Ca7Bi2S10 (space group R-3m) | r²SCAN+rVV10 | total magnetic moment per atom 0.00 μ_B/atom
ScAu4Sn4 (space group P3m1) | r²SCAN | calculated density 10.54 g/cm³ | formation energy ΔEcp relative to the most competing phases 89 meV atom⁻¹ | energy of cohesion 3.70 eV atom⁻¹ | DOS at the Fermi level 0.32 per eV per atom
CeOBr2 (space group P63/mmc) | r²SCAN+rVV10 | calculated density 5.59 g/cm³ | formation energy ΔEcp relative to the most competing phases -17 meV atom⁻¹ | energy of cohesion 5.07 eV atom⁻¹
K2CuNbS4 (space group Fddd) | r²SCANh | calculated minimum direct band gap 2.78 eV | calculated density 2.84 g/cm³ | formation energy ΔEcp relative to the most competing phases 9 meV atom⁻¹
spinel cobalt orthogermanate | r²SCAN+U | calculated energy gap 2.32 eV; vs experiment: band gap = 3.16 eV (diffuse reflectance)
Al2SnSiSe6 (space group P1) | r²SCAN+rVV10 | ΔHf -0.73 eV atom⁻¹
ZrFeIr3Pt (space group I4/mmm) | r²SCAN | calculated density 17.04 g/cm³ | energy of cohesion 6.86 eV atom⁻¹ | DOS at the Fermi level 0.555 per eV per atom
LiScAsH (space group P-6m2) | GGA-PBE | total magnetic moment per atom 0.00 μ_B/atom
Rb8Fe2Au7As2 (space group I4/mmm) | r²SCAN | largest atomic magnetic moment 2.91 Bohr magnetons | μ0M 0.00 T | absolute DOS spin polarization at EF 0.0 % | energy change from FM to the most stable non-FM ordering -364 meV per magnetic atom
U3B2C (space group P3m1) | r²SCAN | ΔHf -0.26 eV atom⁻¹
Y5Au4N (space group Pmmn), ISPIN = 1 | r²SCAN | ΔHf -1.09 eV atom⁻¹
FeO (iron(II) oxide) (space group C2/c) | r²SCAN | maximal altermagnetic spin-splitting energy 1.93 eV | average altermagnetic spin splitting 0.731 eV | energy of the lowest non-altermagnetic order relative to the lowest altermagnetic order 45.0 meV per magnetic atom
NaHfI5 (space group C2/m) | r²SCAN | calculated energy gap 2.41 eV
K2LaBr5 (space group Pnma) | HSE | calculated energy gap 5.28 eV
KGeIO6 (space group P312) | HSE | calculated minimum direct band gap 4.75 eV
Pb6Nb2S11 (space group P-3) | r²SCAN | average volume per atom 31.2 Å^3/atom